DFT results

compound & space group & system & measured & theory & V/N [Å3/atom] \\
\hline
tetragonal Ni2Sb2Zr & I4/mmm & - & - & LDA & 17.2 \\
rhombohedral C3N4Ti5Zr2 & R3m & (0001) biaxial strain, ε = +1.2% & - & GGA-PBEsol & 10.5 \\
trigonal Al6Cu2NiPt & P3m1 & - & - & EAM (force field) & 15.9 \\
γ-Ni2O4Si & - & ε_[111] = -0.5%, uniaxial & unstrained Ni2O4Si (Fd-3m): volume = 9.30 Å³/atom (296 K, diffraction) & r²SCAN & 9.3 \\
trigonal Bi2Hg & P-3m1 & - & - & mBEEF & 32.8 \\
orthorhombic GeHf5Sn2Zr & Amm2 & - & - & GGA-PBEsol & 20.8 \\
triclinic C8H7BrO2Ru & P-1 & pressurized to 6 GPa & C8H7BrO2Ru (P-1) at ambient pressure: volume = 12.71 Å³/atom (298 K, diffraction) & HSE06+D3(BJ) & 9.2 \\
Mg3Cd2Zn3O8 & Cm & - & - & SevenNet-0 (machine-learned potential) & 13.4 \\